Calculated properties

| Crystal | Symmetry | System | Functional | Remark | top zone-centre optical mode [cm⁻¹] | experimental value |
|---|---|---|---|---|---|---|
| hexagonal NiSe | - | - | PET-OMat-S (machine-learned potential) | without LO-TO splitting | 221 | - |
| CdZnTe2 | P-4m2 | -3% biaxial strain in the (001) plane, other dimensions held | DFT (PBE) | without LO-TO splitting | 178 | - |
| PTh | Pm-3m, cubic | - | DFT (PBEsol) | without LO-TO splitting | 209 | - |
| In2PSb | P-4m2 | +3.6% shear strain between [100] and [001] | DFT-LDA | without LO-TO splitting | 290 | - |
| half-Heusler GeHfPt | - | - | DFT (PBE) | without LO-TO splitting | 191 | - |
| wurtzite CdTe | - | - | Stillinger-Weber (force field) | without LO-TO splitting | 204 | CdTe (F-43m): highest zone-centre phonon = 141 cm⁻¹ (Raman scattering) |
| KLaO6V2 | P4/mmm, tetragonal | - | MACE-MPA-0 (machine-learned potential) | without LO-TO splitting | 440 | - |
| CuF4Zn | Cmmm, orthorhombic | - | SevenNet-0 (machine-learned potential) | without LO-TO splitting | 439 | - |
| Mg5O7Zn2 | C2/m, monoclinic | - | DFT (PBEsol) | without LO-TO splitting | 567 | - |
| rock-salt NTi | Fm-3m, cubic | - | CHGNet 0.3.0 (machine-learned potential) | without LO-TO splitting | 271 | - |
| CuInF4 | R-3m | - | SevenNet-l3i5 (machine-learned potential) | without LO-TO splitting | 371 | - |
| ScInN2 | P3m1 | -2% biaxial strain in the (0001) plane | revPBE+D3(BJ)-ATM | without LO-TO splitting | 585 | - |
| TiMoCSi | R3m | - | PET-OMat-S (machine-learned potential) | without LO-TO splitting | 656 | - |
| HgS | P3_221, trigonal | - | DFT (PBE) | without LO-TO splitting | 337 | highest zone-centre phonon = 342 cm⁻¹ (Raman and infrared spectroscopy) |
| BN | P-6m2, hexagonal | -1% biaxial strain in the (0001) plane | r2SCAN+rVV10 | without LO-TO splitting | 1423 | unstrained BN (hexagonal, AA' stacking, P63/mmc): highest zone-centre phonon = 1367 cm⁻¹ (infrared spectroscopy) |
| B2NP | P3m1, trigonal | +3% uniaxial strain along [0001] | GFN1-xTB (tight binding) | without LO-TO splitting | 904 | - |